Simulation summary

WMoS₂Se₂ in P3m1, No. 156 (ε_biax = -1.5% in the (0001) plane) was studied in PBE+D3(BJ), where its lowest Γ-point phonon frequency excluding acoustic modes (imaginary reported as negative) equals 31.72 cm⁻¹, its one-third of the trace of the high-frequency dielectric tensor equals 13.04 and its directionally averaged long-wavelength refractive index equals 3.611.

Within PBE+U, Cu₄NH in P4̄3m, No. 215 (remark: doubtful: the gap is so narrow that the bands may be crossed or inverted) is found to have a theoretical minimum direct band gap of 0.082 eV.

BaNiF₄ in Cmc2₁, No. 36 was studied in RPBE, where its magnetization M equals 0.33 Bohr magnetons per atom.

Within PW91+U, Ag₂CoSnO₄ in C2/m, No. 12 (AFM stacking of FM (010) layers) is found to have a magnetization M of 0.00 Bohr magnetons per atom.

As measured, TiO2 (P42/mnm) has a bulk modulus of 213 GPa (Hill average of measured elastic constants). Within SevenNet-l3i5 (machine-learned potential), TiO₂ in Fd3̄m, No. 227 is found to have a bulk modulus B of 88 GPa.

YScGaN₃ in P3m1, No. 156 (uniaxially strained by +2% along [112̄0]) was studied in PET-MAD-S 1.6 (machine-learned potential), where its E(ε) − E(0) equals 2.485 meV per atom and its σ_uniaxial (tensile > 0) equals 3.088 GPa.

Within r2SCAN, Sr3Ru2O5Br2 in I4/mmm (-3% biaxial strain in the (001) plane) is found to have an electronic DOS in a window of about ±0.4 eV centered on the Fermi energy of 0.570 states/eV per atom.

Within r2SCAN, AuSn₂Sb₂ in C222, No. 21 (uniaxially strained by -1.5% along [100]) is found to have an electronic DOS in a window of about ±0.2 eV centered on the Fermi energy of 0.434 states/eV per atom.

Within r2SCAN, PtNiSi₂ in Pmc2₁, No. 26 is found to have an electronic DOS in a window of about ±0.2 eV centered on the Fermi energy of 0.227 states/eV per atom.

Within SCAN, InGaAlAs3 in Imm2 (remark: doubtful: it includes the strain energy of another functional's geometry) is found to have a ΔH_f of -0.42 eV atom⁻¹.

Within PBE, Ba3Nb2SnO9 in Cmmm (on the lattice of Ba3Ti2SnO9) is found to have an electronic DOS in a window of about ±0.4 eV centered on the Fermi energy of 0.210 states/eV per atom.

Within PBE, NaYAsBr in R3m, No. 160 (ε_biax = -2% in the (0001) plane) is found to have an atomic volume of 27.3 Å³/atom.

CsKHfF6 in P3m1 (+2.4% biaxial strain in the (0001) plane) was studied in PET-OMat-S (machine-learned potential), where its E(ε) − E(0) equals 2.805 meV per atom and its mean biaxial stress (tension positive) equals 0.945 GPa.

Within PBE, HfSi₂O₆ in C222, No. 21 is found to have a m_e* of 0.58 m_0.

Within SevenNet-l3i5 (machine-learned potential), Bi₂CS in Cm, No. 8 (remark: doubtful: this method may have relaxed the cell to another structure than the given one) is found to have a ΔH_f of 0.61 eV atom⁻¹.

Within PBE, Ba2TiSnO6 in P4/mmm (+3% biaxial strain in the (001) plane) (remark: doubtful) is found to have an E(ε) − E(0) of 19.76 meV per atom.

Within revPBE, a sheet of MoSe2 (+1% biaxial strain in its plane) is found to have an E(ε) − E(0) of 2.404 meV per atom and a mean in-plane stress (σ_xx + σ_yy)/2 (negative in compression) of 1.163 N/m.

Within rev-vdW-DF2, GeSiCSn in P3m1, No. 156 is found to have a ΔH_f of 0.39 eV atom⁻¹.

Within PBEsol, TiTaSi₂ in R3̄m, No. 166 is found to have a lowest Γ-point phonon frequency excluding acoustic modes (imaginary reported as negative) of 168.4 cm⁻¹.

Experimentally, unstrained AlCu (C2/m) has a band gap of 0 eV (metallic, no gap). Within optB88-vdW, AlCu in R3̄m, No. 166 (ε_biax = -3% in the (0001) plane, all other strains zero) is found to have a theoretical bandgap energy of 0.00 eV.

Zr₃Si₃N₈ in R3, No. 146 was studied in HSE06@PBE, where its theoretical bandgap energy equals 3.86 eV.

Within r2SCAN, LuIn₂GaO₆ in P6̄m2, No. 187 is found to have a m_e* of 0.24 m_0.

Within PET-OMat-S (machine-learned potential), ScTaPd₂Sn₂ in R3m, No. 160 is found to have a ΔH_f of -0.55 eV atom⁻¹.

Within PBEsol, AuBi₄ in P4/nbm, No. 125 (with the lattice vectors of PtBi₄) is found to have a N(E_F) of 0.601 states/eV per atom.